First-principles data

ordered Ga0.875Al0.125P (space group Pm), neutral missing Ga atom (VGa) (site 3 of 5), relative to the pure elements, supercell of 32 atoms by PBEsol (remark: doubtful) → E_form 4.4 eV
CaPtGa2 (space group Cmcm), (001) surface plane, 3.5 Å thick film by PET-OMAD-S (machine-learned potential) → specific surface energy 1.2 J/m^2
ScHf2Co4Si4 (space group C2/m), neutral Hf-on-Co antisite (HfCo), 33-atom supercell by r²SCAN+rVV10 → D(E) averaged from about 0.4 eV below to about 0.4 eV above EF 0.516 states/eV per atom
Sr2Pt4NiGe3 (space group P-4m2), Ga substituting for Pt (GaPt) (site 2 of 3), dopant: Ga, 25% by LAK → D(E) averaged from about 0.4 eV below to about 0.4 eV above EF 0.657 states/eV per atom
MgPtCuIn (space group F-43m) by PBEsol → theoretical band gap 0.0 eV
Zr5Se2S2 (space group C2/m) by r²SCAN → cell volume per atom 21 A^3/atom
Ti3TaC2N2 (space group R-3m), Zr substituting for Ta (ZrTa), site fraction 1/4 by PET-MAD-S 1.6 (machine-learned potential) → substitution energy -0.3 eV
FeCo2Pt3 (space group Cm) by PBEsol → total magnetic moment per atom 1.2 μB per atom
V3CrSe8 (space group R-3m), sheet, thickness 1 layer by rVV10 → ΔHf -0.5 eV atom⁻¹
Rb2AsP2 (space group Fmmm) by r²SCAN+D3(BJ) → theoretical widest DOS gap near the Fermi level EF 0.867 eV, theoretical E_gap (HOMO-LUMO) 0.867 eV
MgMoFe4 (space group F-43m), neutral missing Mg atom (VMg), 24-atom supercell by r²SCAN+rVV10 (remark: doubtful) → D(E) averaged from about 0.4 eV below to about 0.4 eV above EF 0.651 states/eV per atom, spin polarisation of the electronic states near the Fermi level 8.44 %, total magnetization of the cell 29.93 μ_B, maximum local spin moment 2.529 μ_B
HfTaSe2Te2 (space group P-1), neutral Se-on-Te antisite (SeTe) (next to 1 Hf and 2 Ta), 24-atom supercell by rVV10 (remark: doubtful: it relaxed to a cell whose proportions differ from the given one's by over 8%) → D(E) averaged from about 0.4 eV below to about 0.4 eV above EF 0.493 states/eV per atom
LaNiAgSi2 (space group P4/nmm), (100) surface plane, 8.3 Å thick film by PBEsol → specific surface energy 1.6 J/m^2
Ba2LaNbO6 (space group C2/m), Rb substituting for Ba (RbBa), site fraction 1/6 by WC → theoretical widest DOS gap near the Fermi level EF 3.066 eV, theoretical E_gap (HOMO-LUMO) 0.000 eV
tantalum disulphide (TaS2), Br substituting for S (BrS) in a sheet, site fraction 1/24 by PBEsol (remark: doubtful) → substitution energy -0.1 eV
distrontium stannate (Sr2SnO4) (space group P42/ncm) by TPSSh → theoretical widest DOS gap near the Fermi level EF 4.046 eV, theoretical E_gap (HOMO-LUMO) 4.046 eV [experimental value: Sr2SnO4 (Cmce): optical gap 4.6 eV (roughly, at an unstated temperature, by optical absorption)]